compound	symmetry	case	theory	result	observed
Sc4InAl2N7	Cm	-	r2SCAN meta-GGA	unit-cell parameter a 13.58 Å; b 3.115 Å; cell length c 7.658 Å	-
orthorhombic ordered Cd₀.₇₅Zn₀.₂₅Se	Amm2	In atom occupying a Cd lattice site (In_Cd) (site 2 of 2), 1-in-12 replacement	r2SCAN meta-GGA	unit-cell parameter a 4.253 Å; b 8.549 Å; cell length c 12.12 Å; average nearest-neighbor distance at the 4-coordinate dopant site 2.687 Å; per-atom volume change ΔV/V0 1.130 %	-
hexagonal Zr₃GeN₂	P6₃/mmc	-	r2SCAN meta-GGA	unit-cell parameter a 3.235 Å; cell length c 19.21 Å	-
aragonite calcium carbonate	Pnma	-	HSE06 hybrid DFT	unit-cell parameter a 5.771 Å; b 4.965 Å; cell length c 7.963 Å; crystal density 2.914 g/cm³; nearest-neighbor distance averaged over all atoms 1.504 Å; shortest nearest-neighbor distance 1.273 Å	a = 5.742, b = 4.963, c = 7.968 Å (diffraction, on the paper's own axes), density = 2.93 g/cm³ (aragonite, specific gravity)
hexagonal tungsten disilicide	-	As atom occupying a Si lattice site (As_Si), dopant: As, 5.56%	r2SCAN meta-GGA	unit-cell parameter a 4.594 Å; cell length c 6.648 Å; average nearest-neighbor distance at the 10-coordinate dopant site 2.660 Å; per-atom volume change ΔV/V0 1.196 %	-
cubic Y₄RhAl	F-43m	Tl atom occupying an Al lattice site (Tl_Al), 1-in-4 replacement	r2SCAN meta-GGA	unit-cell parameter a 13.56 Å; average nearest-neighbor distance at the 12-coordinate dopant site 3.309 Å; per-atom volume change ΔV/V0 0.934 %	-
rhombohedral ordered InP₀.₅As₀.₅	R3m	Si atom occupying a P lattice site (Si_P) (site 1 of 4), 1-in-12 replacement	r2SCAN meta-GGA	unit-cell parameter a 4.252 Å; cell length c 83.32 Å; average nearest-neighbor distance at the 4-coordinate dopant site 2.572 Å; per-atom volume change ΔV/V0 0.297 %	-
4Hb-tantalum disulfide	P6₃/mmc	Nb atom occupying a Ta lattice site (Nb_Ta) (site 1 of 2), 1-in-12 replacement	r2SCAN+D3(BJ)	unit-cell parameter a 3.341 Å; cell length c 23.75 Å; average nearest-neighbor distance at the 6-coordinate dopant site 2.473 Å; per-atom volume change ΔV/V0 -0.017 %	-
TiS2I2	P-1	-	HSE06+D3	unit-cell parameter a 6.883 Å; b 6.896 Å; cell length c 7.799 Å; crystal density 4.209 g/cm³; nearest-neighbor distance averaged over all atoms 2.420 Å; avg. interlayer spacing 6.898 Å	-
orthorhombic MoPt₂	Cmcm	-	r2SCAN meta-GGA	unit-cell parameter a 8.325 Å; b 4.830 Å; cell length c 4.524 Å	-
tetragonal Sc₅RhAg₄	P4/mmm	Ti atom occupying a Sc lattice site (Ti_Sc) (next to 8 Ag), 1-in-20 replacement	r2SCAN meta-GGA	unit-cell parameter a 3.327 Å; cell length c 17.25 Å; average nearest-neighbor distance at the 8-coordinate dopant site 2.929 Å; per-atom volume change ΔV/V0 -0.602 %	-
hexagonal Ni₂Ge (dinickel germanide)	P6₃/mmc	Fe atom occupying a Ni lattice site (Fe_Ni) (11-fold site), 1-in-24 replacement	r2SCAN meta-GGA	unit-cell parameter a 3.988 Å; cell length c 5.031 Å; average nearest-neighbor distance at the 11-coordinate dopant site 2.538 Å; per-atom volume change ΔV/V0 0.360 %	-
rhombohedral Mn₅Al₈	-	Co atom occupying a Mn lattice site (Co_Mn) (next to 6 Al and 6 Mn), 1-in-10 replacement	r2SCAN meta-GGA	unit-cell parameter a 12.73 Å; cell length c 7.849 Å; average nearest-neighbor distance at the 12-coordinate dopant site 2.622 Å; per-atom volume change ΔV/V0 -0.854 %	-
cubic PtCu₃	Pm-3m	Bi atom occupying a Pt lattice site (Bi_Pt), 1-in-8 replacement	r2SCAN meta-GGA	unit-cell parameter a 3.715 Å; average nearest-neighbor distance at the 12-coordinate dopant site 2.714 Å; per-atom volume change ΔV/V0 2.626 %	-
FrAg3S2	P-3m1	P substituting for S, 1 in 12	r2SCAN meta-GGA	unit-cell parameter a 5.902 Å; cell length c 6.479 Å; average nearest-neighbor distance at the 3-coordinate dopant site 2.391 Å; per-atom volume change ΔV/V0 0.574 %	-
tetragonal ordered Zr₀.₅Ti₀.₅PdCuIn	P-4m2	Sc atom occupying a Zr lattice site (Sc_Zr), 1-in-4 replacement	r2SCAN meta-GGA	unit-cell parameter a 4.520 Å; cell length c 6.419 Å; average nearest-neighbor distance at the 14-coordinate dopant site 2.984 Å; per-atom volume change ΔV/V0 -0.162 %	-
tetragonal Zr₂Pt₂GaBi	I-42d	Ge atom occupying a Ga lattice site (Ge_Ga), 1-in-4 replacement	r2SCAN meta-GGA	unit-cell parameter a 6.362 Å; cell length c 12.67 Å; average nearest-neighbor distance at the 4-coordinate dopant site 2.676 Å; per-atom volume change ΔV/V0 0.064 %	-
tetragonal SrScPt₂In	I-4m2	-	r2SCAN meta-GGA	unit-cell parameter a 4.359 Å; cell length c 12.03 Å	-
Zr2Sn2S7Se	P3m1	Br substituting for S (site 5 of 7), 14.3% Br	r2SCAN+D3(BJ)	unit-cell parameter a 3.676 Å; cell length c 24.07 Å; average nearest-neighbor distance at the 3-coordinate dopant site 2.787 Å; per-atom volume change ΔV/V0 0.898 %	-
orthorhombic HfV₂P	Cmcm	-	r2SCAN meta-GGA	unit-cell parameter a 3.352 Å; b 9.534 Å; cell length c 7.429 Å; crystal density 8.710 g/cm³; nearest-neighbor distance averaged over all atoms 2.452 Å; shortest nearest-neighbor distance 2.384 Å	-
trigonal Mg₃CuAl₃Ge₂	P31m	Bi atom occupying a Ge lattice site (Bi_Ge), 1-in-6 replacement	r2SCAN meta-GGA	unit-cell parameter a 6.772 Å; cell length c 4.052 Å; average nearest-neighbor distance at the 9-coordinate dopant site 2.954 Å; per-atom volume change ΔV/V0 3.799 %	-
trigonal RbMgCrF₆	P312	Mn atom occupying a Cr lattice site (Mn_Cr), 1-in-6 replacement	r2SCAN meta-GGA	unit-cell parameter a 5.224 Å; cell length c 6.107 Å; average nearest-neighbor distance at the 6-coordinate dopant site 1.940 Å; per-atom volume change ΔV/V0 0.204 %	-
cubic Rb₂LiVF₆	Fm-3m	Co atom occupying a vanadium lattice site (Co_V), 1-in-4 replacement	r2SCAN meta-GGA	unit-cell parameter a 8.179 Å; average nearest-neighbor distance at the 6-coordinate dopant site 2.023 Å; per-atom volume change ΔV/V0 0.099 %	-
ilmenite-type zinc metagermanate	R-3	Ta atom occupying a Zn lattice site (Ta_Zn), dopant: Ta, 25%	r2SCAN meta-GGA	unit-cell parameter a 5.200 Å; cell length c 13.92 Å; average nearest-neighbor distance at the 3-coordinate dopant site 1.862 Å; per-atom volume change ΔV/V0 10.17 %	-
gamma-titanium aluminide	P4/mmm	Mo atom occupying an Al lattice site (Mo_Al), 1-in-16 replacement	r2SCAN meta-GGA	unit-cell parameter a 2.837 Å; cell length c 3.992 Å; average nearest-neighbor distance at the 12-coordinate dopant site 2.789 Å; per-atom volume change ΔV/V0 0.063 %	-
monoclinic K₂SrThSe₄	P2/m	La atom occupying a Th lattice site (La_Th), 1-in-4 replacement	r2SCAN meta-GGA	unit-cell parameter a 7.695 Å; b 4.418 Å; cell length c 8.044 Å; average nearest-neighbor distance at the 6-coordinate dopant site 3.043 Å; per-atom volume change ΔV/V0 0.595 %	-
CoNi7	P-6m2	-	r2SCAN meta-GGA	unit-cell parameter a 4.916 Å; cell length c 4.034 Å	-
Tl2BiAsTe4	P2/m	-	r2SCAN meta-GGA	unit-cell parameter a 7.671 Å; b 4.412 Å; cell length c 8.324 Å	-
triclinic K₃H₂GeNO₃	P-1	Ga atom occupying a Ge lattice site (Ga_Ge), 1-in-4 replacement	HSE06 hybrid DFT	unit-cell parameter a 6.353 Å; b 6.791 Å; cell length c 7.252 Å; average nearest-neighbor distance at the 4-coordinate dopant site 1.867 Å; per-atom volume change ΔV/V0 0.609 %	-
triclinic LiMoS₂	P-1	-	r2SCAN meta-GGA	unit-cell parameter a 6.263 Å; b 6.645 Å; cell length c 6.775 Å	-
tetragonal FeRh₂Pt₉	P4/mmm	-	r2SCAN meta-GGA	unit-cell parameter a 3.902 Å; cell length c 11.70 Å	-
orthorhombic Sr₃PdP₄	Immm	-	r2SCAN meta-GGA	unit-cell parameter a 4.677 Å; b 5.511 Å; cell length c 15.26 Å; crystal density 4.163 g/cm³; nearest-neighbor distance averaged over all atoms 2.584 Å; shortest nearest-neighbor distance 2.242 Å	-